Ti5Co4Al [P4/mmm] / MACE-MPA-0 (machine-learned potential) / elastic constant C44: 57.61 GPa / isotropic Poisson ratio (VRH): 0.355 / longitudinal wave velocity of the polycrystalline aggregate: 6.031 km s⁻¹ / transverse acoustic velocity v_T in polycrystalline form: 2.862 km s⁻¹ / Debye temperature from elastic wave velocities: 399.3 K
rhombohedral BiFeO3 [R3c], Cr substituting for Fe, 1 in 6 / r2SCAN meta-GGA / M_tot per cell: 2 Bohr magnetons / maximum local spin moment: 3.921 Bohr magnetons
ordered AgInSe1.5Te0.5 [C2], Ga_In defect, 1 out of 8 / r2SCAN meta-GGA / theoretical largest E_g near the Fermi energy: 0.470 eV / theoretical E_gap (HOMO-LUMO): 0.470 eV
Ti2TaSi6(001) surface [C222], 19.6 Å thick film / r2SCAN+SOC / surface energy: 2.06 J/m2
ScNi2Al2 [P4/nmm], Ta_Sc defect, 1 out of 8 / HSE06 hybrid DFT / density of states N(E) averaged over approximately E_F ± 0.4 eV: 0.474 states/eV per atom
Sr2Cu2ZnO2S2(100) surface [I4/mmm], 6.0 Å thick film / HSE06 hybrid DFT / theoretical E_g: 1.61 eV [expt.: bulk Sr2Cu2ZnO2S2 (I4/mmm): band gap 2.5 eV]
orthorhombic perovskite KNbO3, Hf_K defect, Hf doping level: 25% / HSE06 hybrid DFT (remark: doubtful: a hybrid seldom loses a moment, so this one has probably kept a false state from its start) / theoretical largest E_g near the Fermi energy: 3.307 eV / theoretical E_gap (HOMO-LUMO): 0.000 eV / M_tot per cell: 0.000 Bohr magnetons / maximum local spin moment: 0.307 Bohr magnetons
GaAl3AsSb3 [P3m1], (11-20) surface, 4.3 Å film / HSE06 hybrid DFT / theoretical E_g: 2.21 eV
CdCN2 [R-3m], Pb_Cd defect, 1 out of 13 / GAM (remark: doubtful: it includes the strain energy of another functional's geometry) / substitutional energy: 0.17 eV
Y2GeO5 [C2/c], Zn_Ge defect, 1 out of 4 / TM / M_tot per cell: 2 Bohr magnetons / maximum local spin moment: 0.509 Bohr magnetons
Y2CuAl3 [Cm] / r2SCAN meta-GGA / a: 10.38 Å / lattice parameter b: 4.453 Å / length of lattice vector c: 7.175 Å / crystallographic density D_x: 4.399 g/cm³ / mean distance to the closest neighbouring atom: 2.723 Å / angle β between the conventional lattice vectors a and c: 132.8 degrees
Fe3Si4 [C2/m], (010) surface, 5.4 Å film / r2SCAN+rVV10 / density of states N(E) averaged over approximately E_F ± 0.2 eV: 0.506 states/eV per atom / degree of spin polarisation around E_F: -12.78 % / maximum local spin moment: 2.534 Bohr magnetons